C6H16Cu2N2O12 (P-1): calculated and measured properties

Volume: measured: 9.22 Å³/atom (293 K, diffraction) | calculated: r2SCAN+D3(BJ) 8.91 Å³/atom; r2SCAN+rVV10 8.68 Å³/atom; MACE-MPA-0+D3(BJ) (machine-learned potential) 9.607 Å³/atom; rVV10 9.197 Å³/atom; rev-vdW-DF2 9.267 Å³/atom; HSE06+D3(BJ) 9.249 Å³/atom